{"formula": "Al2PAs", "sg": "R3m", "case": "Se substituting for As, under +1.5% of biaxial strain in the (0001) plane ({111} on the underlying cubic axes), 1 in 7", "xc": "PBE+D3", "substitution energy [eV]": 0.35}
{"formula": "SiO2", "case": "(100) film, about 8 Å thick, with S for the outermost O", "xc": "r²SCAN", "electron affinity [eV]": 3.58}
{"formula": "rhombohedral antimony", "sg": "R-3m", "case": "(0001) surface plane, d_slab = 18.4 Å", "xc": "PBEsol", "surface energy [J/m²]": 0.29}
{"formula": "Al4GaCuO8", "sg": "F-43m", "xc": "PBE", "density of states within about 0.4 eV of the Fermi level [states/eV per atom]": 0.059}
{"formula": "Al4CuRh", "sg": "I422", "xc": "TPSS", "density of states within about 0.4 eV of the Fermi level [states/eV per atom]": 0.401}
{"formula": "TaAsCl", "sg": "P-6m2", "case": "substitutional sulfur on the chlorine site, 1 of 8 replaced", "xc": "PBE+D3(BJ)", "substitution energy [eV]": -0.90}
{"formula": "tungsten ditelluride", "case": "2D sheet", "xc": "PBE", "density of states within about 0.4 eV of the Fermi level [states/eV per atom]": 0.222}
{"formula": "Bi3AsSb4Se6Te6", "sg": "Pm", "xc": "RPBE+D3", "remark": "doubtful: it includes the strain energy of another functional's geometry", "energy of formation [eV per atom]": -0.22}
{"formula": "D03 triiron silicide", "case": "substitutional germanium on the silicon site, 1 of 8 replaced", "xc": "PBEsol", "substitution energy [eV]": 0.93}
{"formula": "calcium chloride", "sg": "Fm-3m", "case": "substitutional tellurium on the chlorine site, 1 of 32 replaced", "xc": "PBE+D3(BJ)", "net spin moment of the cell [μB]": 1, "largest spin moment on one atom [μB]": 0.456}
{"formula": "ordered Sn0.5Si0.5O2", "sg": "P-42_1m", "case": "(0 0 1) surface plane, d_slab = 11.9 Å", "xc": "r²SCAN+D3(BJ)-ATM", "remark": "doubtful: it includes the strain energy of another functional's geometry", "surface energy [J/m²]": 2.92}
{"formula": "Mn2BaSb2", "sg": "I4/mmm", "case": "(1 0 1) surface plane, d_slab = 4.2 Å", "xc": "SevenNet-l3i5 (machine-learned potential)", "remark": "not the ground state", "surface energy [J/m²]": 0.57}
{"formula": "karrooite (magnesium dititanate)", "case": "(0 0 1) surface plane, d_slab = 15.0 Å", "observed": "bulk MgTi2O5 (Cmcm): band gap 3.6 eV (298 K)", "xc": "r²SCAN", "theoretical band gap [eV]": 2.69}
{"formula": "rock-salt strontium oxide", "case": "(0 0 1) surface plane, d_slab = 7.7 Å", "xc": "PBE+D4", "remark": "doubtful: it includes the strain energy of another functional's geometry", "surface energy [J/m²]": 0.66}
{"formula": "yttrium oxide", "sg": "R-3c", "case": "(0001) surface plane, d_slab = 7.6 Å", "observed": "Y2O3 (cubic, Ia-3): mean surface energy 1.66 J/m² (surface enthalpy)", "xc": "PBEsol", "remark": "doubtful: it includes the strain energy of another functional's geometry", "surface energy [J/m²]": 1.44}
{"formula": "TaSiAs", "sg": "P4/nmm", "case": "(1 0 0) surface plane, d_slab = 7.0 Å", "xc": "PBEsol", "work function [eV]": 4.58}
{"formula": "Tc2ThSi2", "sg": "I4/mmm", "case": "ε_biaxial = +1.6%, strain plane (001) in the ordered-cell basis", "xc": "PBEsol", "lattice constant a [Å]": 4.259, "lattice constant c [Å]": 9.634}
{"formula": "yttrium oxychloride", "sg": "P4/nmm", "case": "with -1.5% equibiaxial strain applied parallel to (001)", "observed": "unstrained YOCl (P4/nmm): a = 3.903, c = 6.597 Å (diffraction)", "xc": "PBEsol", "lattice constant a [Å]": 3.806, "lattice constant c [Å]": 6.727}
{"formula": "Mo3Se5Te", "sg": "Cm", "xc": "PET-OMAD-S+D3(BJ) (machine-learned potential)", "volume [Å³ per atom]": 19.3}
{"formula": "NaCoF4", "sg": "Cmmm", "case": "(010) surface, 7.1 Å film", "xc": "PBEsol", "electron affinity [eV]": 7.03}
{"formula": "MoTiTe4", "sg": "C2/m", "case": "2D sheet, 2 monolayers", "xc": "rev-vdW-DF2", "density of states within about 0.2 eV of the Fermi level [states/eV per atom]": 0.702}
{"formula": "FeTi", "case": "(110)-oriented film, about 8 Å thick, with osmium in place of the outermost iron", "xc": "r²SCAN", "density of states within about 0.2 eV of the Fermi level [states/eV per atom]": 0.707}
{"formula": "cobalt", "case": "(111)-oriented film, with a thickness of about 14 Å", "xc": "PBE", "density of states within about 0.2 eV of the Fermi level [states/eV per atom]": 1.110, "spin polarisation near the Fermi level [%]": -72.74, "largest spin moment on one atom [μB]": 1.727}
{"formula": "MgCaO2", "sg": "R-3m", "case": "(10-10) surface, 5.5 Å film", "xc": "HSE06@PBE", "theoretical band gap [eV]": 3.73}
{"formula": "ordered InP0.8As0.2", "sg": "I-4m2", "case": "(1 0 0) surface plane, d_slab = 4.2 Å", "xc": "revPBE+D3(BJ)", "theoretical band gap [eV]": 1.76}
{"formula": "Hf4N3", "sg": "I4/mmm", "case": "(1 0 0) surface plane, d_slab = 9.0 Å", "xc": "PET-MAD-S 1.6 (machine-learned potential)", "surface energy [J/m²]": 1.79}
{"formula": "TlNaO2", "sg": "R-3m", "case": "substitutional indium on the thallium site, 1 of 7 replaced", "xc": "PBE", "theoretical widest gap near the Fermi level [eV]": 0.810, "theoretical gap between filled and empty levels [eV]": 0.810}
{"formula": "CoIn2Na3O6", "sg": "C2/m", "xc": "PBEsol", "density [g/cm³]": 5.484, "mean distance to the nearest neighbour [Å]": 2.096, "lattice constant a [Å]": 5.433, "lattice constant b [Å]": 9.404, "lattice constant c [Å]": 5.672, "β of the conventional cell [°]": 108.6}
{"formula": "VTaN2", "sg": "P-6", "case": "substitutional antimony on the tantalum site (site 2 of 3), 11.1% Sb doping", "xc": "rev-vdW-DF2", "density of states within about 0.4 eV of the Fermi level [states/eV per atom]": 0.259}
{"formula": "NaFeO2", "sg": "C2/m", "case": "Zn substituting for Na, 1 in 8", "xc": "r²SCAN", "remark": "doubtful: it includes the strain energy of another functional's geometry", "substitution energy [eV]": 1.51}
{"formula": "MgCd2O3", "sg": "P-3m1", "case": "(10-10) surface, 11.2 Å film", "xc": "LDA", "work function [eV]": 5.49}
{"formula": "GaAlY2O6", "sg": "R-3", "xc": "SCAN", "theoretical band gap [eV]": 5.63}